First-principles data

At the r2SCANh level, MgMo<sub>2</sub>O<sub>4</sub> [Fd-3m, No. 227] shows a V/N of 11.7 Å^3/atom.
According to r2SCAN meta-GGA, CaYAlSi2 [Pnma] has a V/N of 20.8 Å^3/atom.
At the HSE06 hybrid DFT level, silicon disulfide (SiS<sub>2</sub>) [I-42d, No. 122] shows a V/N of 44.7 Å^3/atom. As measured, SiS2 (Ibam) has a volume of 24.65 Å³/atom (diffraction).
At the r2SCAN meta-GGA level, Ba<sub>7</sub>Cl<sub>2</sub>F<sub>12</sub> [P-6, No. 174] shows a V/N of 19.4 Å^3/atom.
According to r2SCAN+rVV10, ScHf<sub>3</sub>Zr<sub>2</sub>CuTe<sub>2</sub> [Pnma, No. 62] has a V/N of 21.1 Å^3/atom.
At the r2SCAN meta-GGA level, KUS<sub>2</sub> [R-3m, No. 166] shows a V/N of 27.2 Å^3/atom.
At the r2SCAN+rVV10 level, GeAsTe3 [P21/m] shows a V/N of 28.6 Å^3/atom.
At the r2SCANh level, strontium cyanamide (SrCN<sub>2</sub>) [I4/mcm, No. 140] shows a V/N of 13.9 Å^3/atom. Experimentally, SrCN2 (R-3m) has a volume of 17.12 Å³/atom (293 K, diffraction).
According to r2SCAN meta-GGA, Ti<sub>7</sub>O<sub>11</sub> [C2/m, No. 12] has a V/N of 10.6 Å^3/atom.
According to r2SCAN+D4, niobium diselenide (NbSe<sub>2</sub>) [R-3m, No. 166] has a V/N of 22.8 Å^3/atom. In experiments on NbSe2 (P-6m2), the volume is 21.56 Å³/atom (diffraction).
According to r2SCAN meta-GGA, Sc<sub>3</sub>TaC<sub>2</sub>N<sub>2</sub> [R-3m, No. 166] has a V/N of 11.5 Å^3/atom.
At the r2SCAN meta-GGA level, ordered Ge<sub>0.1</sub>Si<sub>0.9</sub>C [Pmm2, No. 25] shows a V/N of 10.5 Å^3/atom.